Computed values

We ran TPSS on ZrTi₂NbN₄ (R3m, rhombohedral) and found that its density of states within about 0.2 eV of the Fermi energy is 0.438 states/eV per atom.
We ran PET-OMat-S (machine-learned potential) on BaCa₂GaO₄F (I4/mcm, tetragonal) (-3% biaxial strain in the (001) plane, other dimensions held) and found that its E_strained − E_unstrained is 18.94 meV/atom and its ⟨σ_∥⟩ (tension positive) is -7.668 GPa.
When ordered ZrNBr₀.₅I₀.₅ (Pmm2, orthorhombic) is calculated with rev-vdW-DF2, the Hill-averaged shear modulus G_H is 27.19 GPa, the Hill-averaged Young's modulus is 66.35 GPa and the ν_H is 0.220.
When TiAg2Al (Fm-3m) (on the lattice of TiCu2Al) is calculated with r2SCAN, the mean nearest-neighbour distance is 2.590 Å and the mean distance between the silver site and the 8 closest atoms is 2.590 Å.
We ran r²SCAN+D3(BJ) on ordered Cd₀.₄Zn₀.₆Se (I4̄m2, tetragonal) (+3.6% biaxial strain in the (001) plane) and found that its cell volume per atom is 25 A^3/atom.
We ran r2SCAN on ordered CGe₀.₂₅Si₁.₇₅ (P3m1, trigonal) and found that its density of states within about 0.4 eV of the Fermi energy is 0.166 states/eV per atom.
When Y3Co2In4 (P-6) is calculated with AM05, the density of states within about 0.2 eV of the Fermi energy is 0.851 states/eV per atom.
When HgN₄H₈Cl₂ (C2/m, monoclinic) (on the lattice of ZnN4H8Cl2) is calculated with HSE06, the strong-absorption onset (α = 10 μm⁻¹) is 6.049 eV, the reflectance (589 nm) is 7.852 %, the index of refraction n for 589 nm light is 1.779, the extinction coefficient k at 589 nm is 0.000, the index of refraction n for 193 nm light is 2.232 and the extinction coefficient k at 193 nm is 0.340.
We ran HSE06 on Ca3ZnO (Pm-3m) (-2% biaxial strain in the (110) plane) and found that its cell volume per atom is 22 A^3/atom.
We ran PBEsol on RuPtCoAl₃ (P4mm, tetragonal) (+3% biaxial strain in the (001) plane) and found that its ε_zz (z normal to the (001) plane) is -2.013 %.
We ran PBEsol+SOC on CrPt₄CoP (P4/mmm, tetragonal) (remark: doubtful) and found that its calculated VBM–CBM gap is 0.0 eV.
We ran PET-OMat-S (machine-learned potential) on V₃Mn₂Al (P4/mmm, tetragonal) and found that its lowest zone-center optical phonon frequency (negative if imaginary) is 132.5 cm-1.
We ran r²SCAN+D3(BJ) on AgCu (P4/mmm, tetragonal) (-1.5% uniaxial strain along [110]) and found that its density of states within about 0.2 eV of the Fermi energy is 0.277 states/eV per atom and its mean magnitude of the group velocity on the Fermi surface is 10.46 10⁵ m/s.
We ran r2SCAN on LaY₅As₆ (C2/m, monoclinic) (+1% biaxial strain in the (010) plane) and found that its unit-cell parameter a is 7.287 Å, its b is 12.42 Å, its length of lattice vector c is 7.287 Å, its crystallographic density D_x is 5.517 g/cc, its mean nearest-neighbour distance is 2.922 Å and its minimum first-shell coordination distance d_min of As is 2.900 Å.
When Ge₂S₃H₂ (R3̄, rhombohedral) (+1.5% biaxial strain in the (0001) plane) is calculated with evGW@r²SCAN, the calculated smallest valence-to-conduction band gap at the same k-point is 5.411 eV.
When Pb₄ZnSe₂Te₃ (I4mm, tetragonal) is calculated with GFN1-xTB (tight binding) (remark: without LO-TO splitting), the top zone-centre optical mode is 167 cm-1.
We ran optB88-vdW on MnS2 (P63mc) (-1.2% biaxial strain in the (0001) plane) and found that its magnetic moment is 0.9 μ_B/atom.
We ran HSE06+D3(BJ) on VHfSe3Te (Pm) and found that its magnetic moment is 0.3 μ_B/atom.
When Au2HgSiS3Se (Cm) is calculated with evGW0@r²SCAN, the calculated VBM–CBM gap is 1.4 eV.
We ran OFR2 on MnCo7 (I4/mmm) and found that its magnetic moment is 1.9 μ_B/atom.
When TaTi₃ (I4/mmm, tetragonal) is calculated with EAM (force field), the B_0 is 109 GPa.
We ran r2SCAN on Ti₂Co₂In (P4/mbm, tetragonal) and found that its formation enthalpy is -0.3 eV/atom.
We ran rMS-RPBEl on V₂Fe (I4/mmm, tetragonal) (remark: doubtful) and found that its density of states within about 0.2 eV of the Fermi energy is 0.728 states/eV per atom, its mean magnitude of the group velocity on the Fermi surface is 3.669 10⁵ m/s, its degree of spin polarisation around E_F is 15.97 % and its maximum local spin moment is 1.377 μ_B.
We ran HSE06 on wurtzite BP (P63mc) (+4.5% shear strain between [1-100] and [11-20]) and found that its calculated smallest valence-to-conduction band gap at the same k-point is 3.017 eV, its direction-averaged hole mass m_h (harmonic mean) is 0.338 m_e, its E_strained − E_unstrained is 13.67 meV/atom and its shear stress is 8.437 GPa. When BP (F-43m) is measured, the smallest direct gap is 4.25 eV (film, photo- and electroreflectance).
When davemaoite (calcium metasilicate) (Pm3̄m, cubic) is calculated with r2SCAN, the cell volume per atom is 9 A^3/atom. As measured, CaSiO3 (P-1) has a volume of 13.26 Å³/atom (diffraction).
We ran MACE-MPA-0 (machine-learned potential) on RuAl₃ (P6₃/mmc, hexagonal) (+1% biaxial strain in the (11-20) plane) and found that its E_strained − E_unstrained is 2.407 meV/atom and its ⟨σ_∥⟩ (tension positive) is 2.452 GPa.
We ran PBEsol on TaVSi₆C₈ (Pm, monoclinic) (+3% uniaxial strain along [100]) and found that its magnetic moment is 0.0 μ_B/atom.
We ran r2SCAN on BeCdHg₄Zn₂Te₈ (Cm, monoclinic) (at 2 GPa) and found that its cell volume per atom is 31 A^3/atom.
When BaAg2GeS4 (I222) is calculated with PBEsol, the calculated smallest valence-to-conduction band gap at the same k-point is 0.559 eV.
We ran AM05 on Pd₃In₂ (Fddd, orthorhombic) and found that its density of states within about 0.2 eV of the Fermi energy is 0.369 states/eV per atom.
When BaCu2SiSe4 (I222) is calculated with HSE06, the calculated VBM–CBM gap is 1.7 eV. Measurements on BaCu2SiSe4 (trigonal) find a band gap of 2.62 eV (single crystal).
When Pb₃CdSSe₃ (Imm2, orthorhombic) is calculated with r²SCAN+rVV10, the maximum distance from S to its first-shell neighbors is 2.920 Å.